DFT results

tetragonal scandium chromium carbide (ScCrC2) (space group P4/nmm) was studied in PBEsol, where its theoretical density equals 4.927 g cm⁻³, its ⟨d_NN⟩ equals 1.781 Å, its lattice constant a equals 3.268 Å, its c-axis lattice parameter equals 7.635 Å and its mean distance between the chromium site and the 4 closest atoms equals 2.116 Å. monoclinic InBiSi2O7 (space group C2) was studied in r2SCAN, where its theoretical density equals 5.815 g cm⁻³, its ⟨d_NN⟩ equals 1.732 Å, its lattice constant a equals 6.902 Å, its unit-cell edge length b equals 8.825 Å, its c-axis lattice parameter equals 4.686 Å and its conventional-cell β equals 100.2 °. tetragonal Ta-Ir-Al compound TaIr3Al2 (space group P4/mmm) was studied in r2SCAN, where its theoretical density equals 15.79 g cm⁻³, its ⟨d_NN⟩ equals 2.616 Å, its lattice constant a equals 2.919 Å, its c-axis lattice parameter equals 10.02 Å and its mean distance between the tantalum site and the 12 closest atoms equals 2.849 Å. Experimentally, K2ZnS2 (Ibam) has a = 6.739 Å (300 K, powder XRD, on the paper's own axes). orthorhombic potassium zinc sulfide (K2ZnS2) (space group Ibam) was studied in r2SCAN, where its theoretical density equals 2.637 g cm⁻³, its ⟨d_NN⟩ equals 2.703 Å, its lattice constant a equals 6.699 Å, its unit-cell edge length b equals 12.66 Å, its c-axis lattice parameter equals 6.171 Å and its mean distance between the potassium site and the 10 closest atoms equals 3.401 Å.